DFT results

When PdAg₂Se (Cmcm, #63) ((001) biaxial strain, ε = -0.75%) is calculated with DFT (LDA), the electronic density of states near the Fermi level (within about 0.2 eV) is 0.135 states/eV per atom. We ran DFT (LDA) on Ti₃Ge (Pm3̄n, #223) and found that its isotropic Poisson ratio (VRH) is 0.308, its polycrystalline longitudinal sound velocity is 6.260 km s⁻¹, its transverse acoustic velocity v_T in polycrystalline form is 3.300 km s⁻¹ and its θ_D from the mean sound velocity is 444.2 K. When C2N2Se4 (P21/c) is calculated with PET-MAD-S 1.6+D3(BJ) (machine-learned potential), the B_0 is 11 GPa. We ran DFT (r2SCAN) on Lu2AsTe (P63/mmc) and found that its second-order elastic constant C33 is 138.7 GPa, its second-order elastic constant C44 is 69.01 GPa, its isotropic Poisson ratio (VRH) is 0.229, its polycrystalline longitudinal sound velocity is 4.037 km s⁻¹, its transverse acoustic velocity v_T in polycrystalline form is 2.393 km s⁻¹ and its θ_D from the mean sound velocity is 269.7 K. When Ni₂CoAl₄ (R3̄m, #166) is calculated with EAM (force field), the softest optical mode frequency at q = 0 (negative if unstable) is 84.48 1/cm. When cubic perovskite CaVO₃ is calculated with PET-OMat-S (machine-learned potential), the V/N is 11.4 Å³/atom. When chromium selenide bromide (C2/m, #12) (120-degree spiral spin configuration) is calculated with hybrid DFT (HSE06), the maximum atom-resolved spin moment is 3.156 μB and the magnetic energy difference ΔE vs. the FM-start calculation is 89.25 meV per Cr atom. When In5Sn2 (C2/m) is calculated with MACE-MPA-0 (machine-learned potential) (remark: doubtful: it relaxed to a cell whose proportions differ from the given one's by over 8%), the softest optical mode frequency at q = 0 (negative if unstable) is 32.23 1/cm. When Ba₂SrRuO₆ (R3̄, #148) is calculated with TM, the net magnetization is 0.20 Bohr magnetons per atom. When Cu₂HgSnTe₄ (I4̄2m, #121) (uniaxial [001] strain of -2.4%) is calculated with DFT (r2SCAN), the V/N is 30.1 Å³/atom. We ran LAK on Hf₄MgN₂S (P6̄m2, #187) and found that its calculated band gap is 0.00 eV. We ran DFT (r2SCAN) on BaMgBiTaO6 (F-43m) and found that its conduction-band effective mass is 0.30 m₀. We ran DFT (r2SCAN) on SnNi₂AuIn₂ (Cmmm, #65) and found that its density is 9.773 g cm⁻³, its avg. NN distance r_NN is 2.648 Å, its a-axis length is 5.733 Å, its cell length b is 8.832 Å, its cell length c is 4.448 Å and its mean bond length between the Sn site and its 10 nearest neighbours is 3.004 Å. We ran DFT-PBEsol on TbRu₄Au (F4̄3m, #216) and found that its heat of formation is 0.13 eV/atom. When Ti (Im-3m) is calculated with DFT-PBEsol, the V/N is 16.5 Å³/atom. Experimentally, it has a volume of 17.68 Å³/atom (298 K, diffraction). When Ga2B2As3Sb (P3m1) (-1% biaxial strain in the (10-10) plane) is calculated with DFT-PBEsol, the electronic density of states near the Fermi level (within about 0.2 eV) is 0.194 states/eV per atom, the strain energy is 1.521 meV atom⁻¹ and the mean in-plane normal stress in the tension-positive convention is -1.481 GPa. We ran DFT-PBEsol on Co₈NiPt (P3m1, #156) and found that its calculated band gap is 0.00 eV. When TaZrC2 (C2/m) is calculated with DFT-PBEsol, the electronic density of states near the Fermi level (within about 0.4 eV) is 0.280 states/eV per atom. When K₂BaMnV₂O₈ (P3̄m1, #164) ((112̄0) biaxial strain, ε = -2%) is calculated with DFT-PBEsol, the V/N is 14.1 Å³/atom. In the lab, unstrained K2BaMnV2O8 (P-3m1) shows a volume of 15.02 Å³/atom (293 K, diffraction). We ran PET-OMat-S (machine-learned potential) on A15 Nb3Si (Pm-3n) (+1.6% uniaxial strain along [001]) and found that its strain energy is 1.412 meV atom⁻¹ and its σ_uniaxial (tensile > 0) is 1.868 GPa. When BaCaSnAs₂ (Cmc2₁, #36) is calculated with HSEsol, the calculated min. direct gap is 1.190 eV. We ran rSCAN on AuGe4 (Ccce) (remark: doubtful: the k-mesh, or the interpolation on it, may be too coarse) and found that its electronic density of states near the Fermi level (within about 0.2 eV) is 0.401 states/eV per atom. We ran PET-MAD-S 1.6 (machine-learned potential) on HgAlInS2Te2 (C2) and found that its V/N is 29.7 Å³/atom. We ran DFT-PBEsol on Ni₇Al (Fm3̄m, #225) and found that its electronic density of states near the Fermi level (within about 0.2 eV) is 1.332 states/eV per atom, its spin polarization ratio near the Fermi energy is -58.37 %, its isotropic shear modulus μ (Hill approximation) is 98.09 GPa, its Young's modulus (Voigt–Reuss–Hill average) is 255.7 GPa, its second-order elastic constant C11 is 291.7 GPa and its second-order elastic constant C12 is 179.3 GPa.